KNaTl₂Br₈ in I-4 | r2SCAN + SOC | r²SCAN bandgap including SOC: 1.74 eV
magnesium thioaluminate in I-4 | r2SCAN + SOC | r²SCAN bandgap including SOC: 3.84 eV; vs expt.: MgAl2S4 (Pnma): optical gap = 4.33 eV (at 13 K, by optical absorption, on a single crystal)
LiBa₂TcN₄ in P2₁/m | r2SCAN + SOC | r²SCAN bandgap including SOC: 1.85 eV
C₁₃H₉Fe₂NO₆S in P-1 | r2SCAN + SOC | r²SCAN bandgap including SOC: 2.46 eV